Computed values

Calculations on fluorite-type BaF₂ with PET-OMAD-S (machine-learned potential) yield a mean atomic volume of 19.5 Å3/atom. Experiment gives it a volume of 19.86 Å³/atom (diffraction). Calculations on Ta₃AlC in No. 221 with LAK yield a density of states within about 0.2 eV of the Fermi energy of 1.284 states/eV per atom. Calculations on In2AlAs3 in P-3m1 with DFT-PBEsol yield a bulk modulus K of 76 GPa. Calculations on ScInN2 in P3m1 with DFT-PBEsol (remark: without LO-TO splitting) yield an ω_max(Γ) of 561 cm⁻¹.